Calculated properties

formula, symmetry, system, theory, remark, result, measured
1T-PtSe2, -, -0.5% uniaxial strain parallel to [11-20], r²SCAN+D3(BJ), -, average strain perpendicular to the loading direction 0.295 %, -
ordered GaSe0.75S0.25, No. 8, strained +1.5% in shear between [010] and [100], SCAN, -, calculated minimum direct band gap 1.515 eV, -
InNi9Sn2, No. 123, -, MS-PBEl, -, density of electronic states g(E) within roughly 0.4 eV on either side of the Fermi level 0.680 states/eV per atom; spin polarization P close to the Fermi level -28.91 %; highest spin moment of any atom 0.359 μB, -
Ni3Pd, No. 139, -, PBEsol+SOC, -, density of electronic states g(E) within roughly 0.2 eV on either side of the Fermi level 1.681 states/eV per atom; highest spin moment of any atom 0.721 μB; largest single-atom μ_orb (magnitude) 0.060 μB, -
n-butane (C4H10), -, external pressure of 4 GPa, HSE06+D3, -, calculated minimum direct band gap 9.188 eV, -
GeMn4SiW2, No. 123, -, DFT-HSE06, -, bulk modulus B0 284 GPa, -
AgAuAl, Cmcm, -, DFT-r2SCAN, -, theoretical density 11.25 g/cm3; mean nearest-neighbour distance 2.689 angstrom, -
In3N7Sc4, No. 107, -, PET-OMat-S+D3(BJ) (machine-learned potential), -, volume 11.9 A^3/atom, -
Fe6GaAl, P4/mmm, -, rMS-RPBEl, -, formation energy per atom -0.21 eV/atom, -
I6KTa, No. 12, -, r²SCAN+rVV10, doubtful: it includes the strain energy of another functional's geometry, formation energy per atom -1.06 eV/atom, -
Mg5ZrTa3, C2/c, -, MS-B86bl, doubtful: it includes the strain energy of another functional's geometry, total-energy difference E − E(ordered Imm2) 1.300 meV/atom, -
InMn2Rh3, P4/mmm, -0.8% uniaxial strain along [001], PBEsol+DMFT, -, max. long-lived d moment (PM state) 3.821 μB; maximum instantaneous local moment of a d shell 3.948 μB, -
FI5Zr2, No. 38, -, r²SCAN+D3(BJ), -, formation energy per atom -1.72 eV/atom, -
AlOSc3, No. 221, -1.5% (111) biaxial strain, DFT-r2SCAN, -, volume 16.5 A^3/atom, -
Al2CaCd2Mg, No. 164, -, TM, doubtful: it includes the strain energy of another functional's geometry, formation energy per atom -0.07 eV/atom, -
HgZn4S4Te, Imm2, -, DFT-PBEsol, -, formation energy per atom -0.59 eV/atom, -
GaHgVZn, No. 139, -, r²SCAN+rVV10, doubtful: it includes the strain energy of another functional's geometry, formation energy per atom 0.06 eV/atom, -
ordered Ga0.2Al0.8N, No. 87, -, mBJ, doubtful, reciprocal of the direction-averaged inverse hole effective mass 0.847 m₀, -
NbCu, P4/mmm, -, DFT (LDA), -, formation energy per atom 0.08 eV/atom, -
Ge5SrTe6, No. 12, -, DFT-r2SCAN, -, volume 29.2 A^3/atom, -
CaO6SrZr2, No. 123, -, DFT-HSE06, -, energy at which optical absorption first reaches 10 per micrometre 5.838 eV; reflectance (589 nm) 11.07 %; index of refraction at 589 nm 1.997; Im(ñ) at 589 nm 0.000; index of refraction at 193 nm 2.766; Im(ñ) at 193 nm 0.451, -
VFeNi2, P4/mmm, -0.5% biaxial strain in the (001) plane, DFT-PBEsol, doubtful, volume 10.8 A^3/atom, -
C6H10S6, C2, at 6 GPa, rVV10, -, calculated energy band gap 1.25 eV, -
Gd2C, R-3m, -, DFT-PBEsol, -, net magnetization 5.09 μB/atom, "saturation moment per atom = 5.2 μB (anti-CdCl2-type layered rhombohedral, single crystal, 2 K, vibrating sample magnetometry)"
Sn2Cr3Se8, C2/m, -, WC, doubtful: it includes the strain energy of another functional's geometry, formation energy per atom -0.45 eV/atom, -
Pt2Cu2Mn, R-3m, on the lattice of Pt2Cu2Al, HISS, -, net magnetization 0.92 μB/atom, -
double perovskite CoNbO6Sr2, No. 225, -, LDA (VWN), doubtful, average electron effective mass 0.46 m₀, -
NbPd3Pt5, No. 44, -, MS0, doubtful: it includes the strain energy of another functional's geometry, formation energy per atom -0.40 eV/atom, -
As2In3NaSe2, No. 115, lattice parameters set to CuIn3As2Se2 values, PBEsol+D3(BJ), -, average electron effective mass 0.06 m₀, -
Lu2S2Te, No. 71, -, DFT-r2SCAN, -, formation energy per atom -2.09 eV/atom, -
ClNSr2, No. 166, -, DFT (LDA), doubtful, reciprocal of the direction-averaged inverse hole effective mass 2.524 m₀, -
Co2FeMnPt6, No. 11, -, DFT-PBEsol, not the ground state, net magnetization 1.23 μB/atom, -